Simulation summary

rev-vdW-DF2 gives ZnSnN2 in P-6m2 an electronic DOS in a window of about ±0.2 eV centered on the Fermi energy of 0.274 states/eV per atom.
Measurements on unstrained HgSe (F-43m) find a volume of 27.98 Å³/atom (diffraction). MACE-MPA-0 (machine-learned potential) gives zincblende HgSe (+1.5% biaxial strain parallel to (001)) a cell volume per atom of 31.3 Å^3/atom.